Computed values

According to HSE06, a free-standing 2D crystal of Pb2SO has a calculated energy gap of 2.01 eV.
At the r2SCAN level, Ga3AsN2 (space group #119) shows a calculated energy gap of 0.00 eV.
At the r2SCAN level, Al2CS (space group #160) shows a calculated energy gap of 1.21 eV.
According to GLLB-SC, MgZn2SeTe2 (space group Imm2) has a calculated energy gap of 2.24 eV.
According to r2SCAN, ZrHfS4 (space group #12) has a calculated energy gap of 1.22 eV.
According to r2SCAN, Ga3InN4 (space group #6) has a calculated energy gap of 1.36 eV. When In0.25Ga0.75N (alloy, wurtzite, P63mc) is measured, the band gap is 2.71 eV (film, spectroscopic ellipsometry).
At the PW91 level, the (001) B1 strontium sulfide surface (17.9 Å thick) shows a calculated energy gap of 2.42 eV. Experimentally, bulk SrS (Fm-3m) has a band gap of 4.1 eV.
According to LDA, a free-standing 2D crystal of 1T-Sc2CCl2 (space group #164) (3-layer stack) has a calculated energy gap of 0.65 eV.
At the rVV10 level, a sheet of PbCdTe2 (space group P63mc) (3 layers) shows a calculated energy gap of 0.00 eV.
At the PBE+D3(BJ) level, a sheet of beta-GaS (space group P63/mmc) (4 layers) shows a calculated energy gap of 1.77 eV. Experiment gives GaS (hexagonal layered, P63/mmc) an optical gap of 3.02 eV (few layers, film, 2 layers, UV-visible absorption spectroscopy).
According to PBEsol, Al4Sb3As (space group P-43m) has a calculated energy gap of 0.73 eV.
According to LDA, the (0001) InGaO3 surface (space group #148) (9.4 Å thick) has a calculated energy gap of 1.93 eV. In the lab, bulk InGaO3 (β-Ga2O3 type, C2/m) shows a band gap of 3.3 eV (approximate).
At the PBEsol level, ZrHfBa2O6 (space group #123) shows a calculated energy gap of 3.30 eV.
At the PBE level, the (0001) Na3As-type sodium phosphide surface (17.7 Å thick) shows a calculated energy gap of 0.46 eV.
According to PBE+D3(BJ), In2Al5AsSbP5 (space group Cm) has a calculated energy gap of 0.90 eV.
At the PBE0@PBE level, a (11-20)-oriented surface of calcium cyanamide (CaCN2) (space group #166) (5.6 Å thick) shows a calculated energy gap of 4.19 eV.
At the HSE06 level, WV2O8 (space group #3) shows a calculated energy gap of 2.18 eV.
According to PBE, CuAu6 (space group #166) has a calculated energy gap of 0.00 eV.
At the r²SCAN+rVV10 level, galena (PbS) (space group Fm-3m) shows a calculated energy gap of 0.59 eV. Experiment gives PbS (Fm-3m) a band gap of 0.41 eV (powder, diffuse reflectance).
According to PBEsol, the (010) surface of AgInBi (space group Imm2) (4.2 Å film) has a calculated energy gap of 0.00 eV.
At the HSE06 level, a free-standing 2D crystal of indium sulfide (In2S3) (space group #166) (3-layer stack) shows a calculated energy gap of 1.64 eV. When bulk In2S3 (beta, tetragonal, I41/amd) is measured, the band gap is 2.0 eV (single crystal, optical absorption).
According to PBEsol, the (11-20) Zn2CdMg2S5 surface (space group #160) (7.9 Å thick) has a calculated energy gap of 2.47 eV.
At the HSE06@PBE level, the (001) rutile-type zirconia surface (8.1 Å thick) shows a calculated energy gap of 4.97 eV. When ZrO2 (phase not stated) is measured, the band gap is 5.8 eV (gate oxide).
At the HSE06@PBE level, niobium pentoxide (Nb2O5) (space group #55) shows a calculated energy gap of 4.50 eV. In experiments on Nb2O5 (U3O8 type), the band gap is 3.3 eV.
At the HSE06 level, zirconium diselenide (ZrSe2) (space group #14) shows a calculated energy gap of 1.03 eV. Experimentally, ZrSe2 (P-3m1) has a band gap of 1.12 eV (single crystal, optical absorption).
According to optB88-vdW, In2NP (space group #156) has a calculated energy gap of 0.00 eV.
At the PBEsol level, the (100) NbAsP surface (space group #12) (15.8 Å thick) shows a calculated energy gap of 0.00 eV.
At the LDA level, a free-standing 2D crystal of ZrHfSe4 (space group #12) (1 monolayer) shows a calculated energy gap of 0.29 eV.
According to PBE, a sheet of Mo4Te7Se has a calculated energy gap of 1.10 eV.
According to PBE, the (010) surface of TiPtCuAl3 (space group Amm2) (3.7 Å film) has a calculated energy gap of 0.00 eV.
According to SCAN, a (001)-oriented surface of silicon (Si) (slab thickness 12.3 Å, H-passivated) has a calculated energy gap of 1.39 eV. Experiment gives bulk Si (crystalline, Fd-3m) a band gap of 1.1 eV.
According to PBE, a (101)-oriented surface of manganese disilicide (MnSi2) (space group #140) (9.0 Å thick) (remark: doubtful) has a calculated energy gap of 0.00 eV.